We ran PET-OMat-S (machine-learned potential) on TaVSi₂P₂ [P4mm] (remark: without LO-TO splitting) and found that its maximum zone-center phonon frequency (no LO-TO splitting) is 475 cm-1.

We ran r2SCAN meta-GGA on ordered MnFeHf₀.₅Zr₀.₅Si₂ [C222] (shear strain of +5.4% between the [010] and [001] directions) and found that its average nearest-neighbor distance is 2.412 angstrom, its minimum first-shell distance around Si is 2.301 angstrom and its longest Si–neighbour distance in the first coordination sphere is 2.392 angstrom.

We ran GGA-PBEsol on Mg3Zn2S3Se2 [Cm] and found that its mean atomic volume is 22.4 Å³/atom.

We ran GGA-PBEsol on AgTl₂GaF₆ [P-3m1] and found that its mean atomic volume is 18.5 Å³/atom.

When 2H-YCuO₂ (+1.6% strain applied along the [0001] axis) is calculated with DD-RSH-CAM, the calculated energy gap is 5.06 eV. When unstrained YCuO2 (phase not stated) is measured, the optical gap is 3.5 eV.

When PtPd₆Cu [Fm-3m] is calculated with WC, the average DOS within approximately ±0.2 eV of the Fermi level is 1.484 states/eV per atom.

We ran HSE06 hybrid DFT on ordered Nb₀.₅Ta₀.₅SiC₂ [P3m1] and found that its calculated energy gap is 0.00 eV.

When Bi2TeO6 [Ccce] is calculated with MACE-MPA-0 (machine-learned potential), the bulk modulus is 118 GPa.

When Sr₄H₃F₅ [P-43m] is calculated with EV93, the hole conductivity effective mass (directional harmonic mean) is 5.564 m_e.

We ran PET-MAD-S 1.6 (machine-learned potential) on K₃Ca₂F₇ [I4/mmm] and found that its bulk modulus is 47 GPa.

When Nb₂W₃Mo₄ [P-3m1] (-0.5% (0001) biaxial strain) is calculated with r2SCAN meta-GGA, the ε_zz (z normal to the (0001) plane) is 0.504 %.

When ordered Ba₀.₅Sr₀.₅Ir₂Ge₂ [Cmmm] (keeping the SrCaIr₄Ge₄ lattice) is calculated with r2SCAN meta-GGA (remark: without LO-TO splitting), the maximum zone-center phonon frequency (no LO-TO splitting) is 264 cm-1.

We ran r2SCAN meta-GGA on CrNb [Pm-3m] (on the lattice of TiNb) and found that its average nearest-neighbor distance is 2.824 angstrom and its avg. NN distance at the Cr site (8 neighbors) is 2.824 angstrom.

When ordered Cd₀.₅Hg₀.₂₅Zn₀.₂₅Te [Cm] is calculated with WC, the calculated smallest direct gap is 0.360 eV.

We ran MS-PBEl on MAX-phase Ta₂GaC (-1.2% (0001) biaxial strain) and found that its average DOS within approximately ±0.2 eV of the Fermi level is 0.363 states/eV per atom, its energy relative to the unstrained structure is 3.637 meV/atom and its mean in-plane stress (negative in compression) is -3.670 GPa.

We ran HISS on Pd₂AuIn [P4/mmm] and found that its average DOS within approximately ±0.2 eV of the Fermi level is 0.140 states/eV per atom, its G_Hill is 55.84 GPa, its VRH Young's modulus is 148.9 GPa, its stiffness matrix element C11 is 202.6 GPa, its stiffness matrix element C12 is 113.0 GPa and its stiffness matrix element C13 is 127.7 GPa.

We ran TPSS on L12 FePt₃ (+3% strain applied along the [110] axis) (remark: not the ground state) and found that its net magnetic moment μ is 1.10 μB per atom. As measured, unstrained Fe0.25Pt0.75 (alloy, Fm-3m) has a saturation moment per atom of 0.94 μB (4.2 K, magnetization).

When Hf₂Nb₂CN₃ [Cmmm] is calculated with HSE06 hybrid DFT, the average DOS within approximately ±0.2 eV of the Fermi level is 0.283 states/eV per atom.

We ran r2SCAN meta-GGA on ordered Ba₀.₅Sr₀.₅ScSe₃ [Cm] and found that its enthalpy of formation is -1.86 eV/atom.

When SrZrCu₂ [P4/mmm] is calculated with GGA-PBEsol, the mean atomic volume is 20.5 Å³/atom.

When Ga₂Ge₂O₇ [C2/m] is calculated with r²SCAN+D3(BJ), the enthalpy of formation is -1.89 eV/atom.

We ran r2SCAN meta-GGA on WPtCu [P4/nmm] and found that its lattice constant a is 2.751 angstrom, its c lattice constant is 11.24 angstrom, its ρ is 17.27 g/cc, its average nearest-neighbor distance is 2.630 angstrom, its minimum first-shell distance around W is 2.729 angstrom and its longest W–neighbour distance in the first coordination sphere is 2.920 angstrom.

We ran GGA-PBEsol on Sr₆Ag₃AlSn₂ [C2] (+2% strain applied along the [001] axis) (remark: without LO-TO splitting) and found that its maximum zone-center phonon frequency (no LO-TO splitting) is 223 cm-1.

When Zr₃AuGa₅ [P-62m] is calculated with vdW-DF-cx, the average DOS within approximately ±0.2 eV of the Fermi level is 0.820 states/eV per atom.